Simulation summary

With DFT-PBEsol, we obtain for WRu3 intermetallic (#123) a bulk modulus of 334 GPa.
With GFN1-xTB (tight binding), we obtain for ordered Si0.5Ge0.25Sn0.25 (#8) ([010] axis strained uniaxially by -1.5%) a lowest optical phonon at the zone centre (negative if imaginary) of -27.03 cm⁻¹.
With HSEsol, we obtain for MgPd3Au2 intermetallic (#164) a computed band gap of 0.00 eV.
With DFT-HSE06, we obtain for CaMg2Se3 (Immm) an energy of formation of -1.64 eV/atom.
Calculations on La2AsTe (#166) (+1% (11-20) biaxial strain) with DFT-r2SCAN yield a density of states within about 0.2 eV of the Fermi level of 0.446 states/eV per atom, a mean Fermi velocity of 5.301 10⁵ m/s, an energy relative to the unstrained cell of 2.276 meV/atom and a mean in-plane stress, positive in tension of 1.132 GPa.
With r²SCAN+rVV10, we obtain for FrInS2 (francium indium sulfide) (#15) a mean electron mass of 0.29 m_e.
With DFT-HSE06, we obtain for ScIr3 intermetallic (#221) (at the lattice parameters of TiIr3) (remark: without LO-TO splitting) a top optical phonon of 292 cm-1.
With DFT-PBEsol, we obtain for ordered Hf0.5Ti0.5Mo (#123) a bulk modulus of 176 GPa.
Calculations on SnSiO4 (I-4) (at 7.5 GPa) with r²SCAN+D3(BJ) yield a computed smallest direct gap of 3.901 eV.
With DFT-PBEsol, we obtain for Pb2MgSnS4 (Pmm2) (on the lattice of Pb2CdSnS4) a computed band gap of 0.00 eV.
In the lab, BaBiO3 (C2/m) shows a volume of 16.42 Å³/atom (diffraction). Calculations on barium bismuth oxide (BaBiO3) (#146) with DFT-HSE06 yield a volume of 18.1 Å³/atom.
Calculations on GaGeIO6 (#149) with SevenNet-l3i5 (machine-learned potential) yield a volume of 12.5 Å³/atom.
With SevenNet-0 (machine-learned potential), we obtain for RbGeO6I (P312) a volume of 16.3 Å³/atom.
Calculations on Na2ThAs2 (P-3m1) (+2.4% biaxial strain in the (11-20) plane) with vdW-DF-cx (remark: without LO-TO splitting) yield a top optical phonon of 191 cm-1.
Calculations on Mg2ZnO3 (magnesium zinc oxide) (#36) with DFT-r2SCAN yield a density of 3.800 g/cm³, a mean distance to the nearest neighbour of 1.965 Å, a lattice constant a of 9.781 Å, a lattice constant b of 5.644 Å, a lattice constant c of 5.129 Å and a mean distance from Zn to its 4 nearest neighbours of 1.986 Å.
Calculations on Zr2Si2TeSe (#99) (+2% (110) biaxial strain) with PET-OMAD-S (machine-learned potential) (remark: without LO-TO splitting) yield a top optical phonon of 322 cm-1.
With DFT-r2SCAN, we obtain for HfAuAg intermetallic (#107) a volume of 18.3 Å³/atom.
In the lab, unstrained HfSe2 (1T, P-3m1) shows a smallest direct gap of 2.02 eV (reflectivity). Calculations on 1T-hafnium(IV) selenide ([11-20] axis strained uniaxially by -1.6%) with rev-vdW-DF2 yield a computed smallest direct gap of 1.286 eV.
With DFT-HSE06, we obtain for Cu4Sn intermetallic (#87) a density of states within about 0.4 eV of the Fermi level of 0.201 states/eV per atom and a highest zone-centre vibration of the computed cell of 192.6 cm⁻¹.
With r²SCAN-L, we obtain for CrB-type niobium monoboride a density of states within about 0.2 eV of the Fermi level of 0.245 states/eV per atom and a mean Fermi velocity of 5.756 10⁵ m/s.
With DFT-r2SCAN, we obtain for InGa4P5 (R3m) (+1% uniaxial strain along [0001]) an energy relative to the unstrained cell of 1.053 meV/atom and a uniaxial stress, positive in tension of 1.581 GPa.
Calculations on Zr2TiGeO8 (Pmmm) with DFT-HSE06 (remark: doubtful: it includes the strain energy of another functional's geometry) yield an energy of mixing from Zr3GeO8 and Ti3GeO8 in the Pmmm structure of 49.13 meV/atom.
With SG4, we obtain for TiTaGe2 (Pmmm) an energy of formation of -0.40 eV/atom.
Calculations on MgCdGa4O8 (magnesium cadmium gallium oxide) (#216) (at the lattice parameters of MgCdIn4O8) with HISS yield a computed smallest direct gap of 3.655 eV.
Calculations on ordered Hf0.75Ti0.25C (#65) with DFT-HSE06 yield a computed band gap of 0.00 eV.
With DFT (LDA), we obtain for BaGaBi (P3m1) an elastic constant C33 of 49.01 GPa, an elastic constant C44 of 32.63 GPa, a Poisson's ratio (Hill average) of 0.273, a longitudinal speed of sound in a polycrystal of 3.054 km/s, a transverse speed of sound in a polycrystal of 1.708 km/s and an elastic Debye temperature of 179.1 K.
With SevenNet-l3i5 (machine-learned potential), we obtain for Cs4Zn2SnSi (cesium zinc tin silicide) (#38) (remark: doubtful: it relaxed to a cell whose proportions differ from the given one's by over 8%) a volume of 42.3 Å³/atom.
With DD-RSH-CAM, we obtain for Li2SnBr6 (lithium tin bromide) (#148) (P = 4 GPa) a computed band gap of 4.14 eV.
With DFT-r2SCAN, we obtain for Rh2AlSi2 (rhodium aluminum silicide) (#164) (at the lattice parameters of Ni2AlSi2) (remark: without LO-TO splitting) a top optical phonon of 508 cm-1.
With DFT-PBEsol, we obtain for Mg5TiAl2 (C222) a bulk modulus of 54 GPa.
Calculations on HfTiAu2 (P4mm) with DFT-PBEsol yield an elastic constant C13 of 128.3 GPa, an elastic constant C33 of 229.8 GPa, an elastic constant C44 of 95.51 GPa, a Poisson's ratio (Hill average) of 0.307, a longitudinal speed of sound in a polycrystal of 4.161 km/s and a transverse speed of sound in a polycrystal of 2.197 km/s.
With r²SCAN+D3(BJ), we obtain for MgSc2SiN4 (I-42m) a computed smallest direct gap of 3.393 eV.